Simulation summary

ordered Ga$_{0.25}$Al$_{0.75}$N (space group P3m1), +3% biaxial strain in the (0001) plane
functional: PBEsol
calculated smallest direct gap: 2.898 eV
lab value: Ga0.25Al0.75N (alloy, wurtzite, P63mc): band gap 5.25 eV (film, 300 K, deep-UV photoluminescence)

TiO$_2$(B) (space group C2/m)
functional: PBEsol
mean electron effective mass: 1.99 electron masses
lab value: TiO2 (anatase, I41/amd): electron mass 1 m_e (smallest effective mass, slightly oxygen-deficient)